## Na6MnO4 (space group P6_3mc)
PBE+U results
largest spin moment on one atom: 4.470 μB

## Tl5Te3 (space group I4/mcm), ε_biax = +2% in the (100) plane, all other strains zero
DFT-PBEsol results
remark: doubtful
energy relative to the unstrained cell: 5.400 meV/atom

## GeSi2N4 (space group Pm), under uniaxial strain of -3% in the [001] direction, other dimensions fixed
HSE06@PBE results
computed band gap: 5.04 eV

## InAlN2 (space group R3m), at 1.5 GPa
DFT-PBEsol results
volume: 12.8 Å³ per atom

## chalcopyrite CuGaSe2 (space group I-42d), -1% uniaxial strain along [001]
DFT-HSE06 results
computed band gap: 1.36 eV
observed: unstrained CuGaSe2 (chalcopyrite, I-42d): band gap = 1.63 eV (298 K, one of two listed values)

## PtRuNi2Si4 (space group Pm)
vdW-DF2 results
density of states within about 0.2 eV of the Fermi level: 0.347 states/eV per atom

## hexagonal diamond (C), biaxially strained by -4.5% in the (10-10) plane
DFT-PBE results
lattice constant c: 3.992 Å
density: 3.812 g/cm³
mean distance to the nearest neighbour: 1.494 Å
shortest distance from C to its first shell of neighbours: 1.494 Å
longest distance from C to its first shell of neighbours: 1.532 Å
strain normal to the (10-10) plane: 0.487 %
observed: unstrained C (P63/mmc): a = 2.518, c = 4.183 Å (polycrystal, XRD Rietveld refinement); unstrained C (hex, P63/mmc): density = 2.26 g/cm³

## K2TaNbO6 (space group P4/mmm)
DFT-PBEsol results
mean electron effective mass: 0.39 electron masses

## wurtzite Si0.5Ge0.5 (space group P6_3mc), under uniaxial strain of -1.5% in the [1-100] direction
DFT (LDA) results
remark: without LO-TO splitting
highest zone-center phonon frequency: 419 cm⁻¹
observed: Si0.5Ge0.5 (diamond-type random alloy, Fd-3m): highest zone-centre phonon = 490 cm⁻¹ (film, 300 K, Raman scattering)

## SnSi3C2Ge2 (space group Cm), +2% uniaxial strain along [100], other dimensions held
GFN1-xTB (tight binding) results
density of states within about 0.2 eV of the Fermi level: 0.052 states/eV per atom

## Ni4SiGeO8 (space group F-43m)
CHGNet 0.3.0 (machine-learned potential) results
volume: 10.0 Å³ per atom

## MoSi7C8 (space group R3m), under uniaxial strain of +0.5% in the [0001] direction
DFT-PBEsol results
density of states within about 0.4 eV of the Fermi level: 0.122 states/eV per atom
energy relative to the unstrained cell: 0.418 meV/atom
uniaxial stress, positive in tension: 2.537 GPa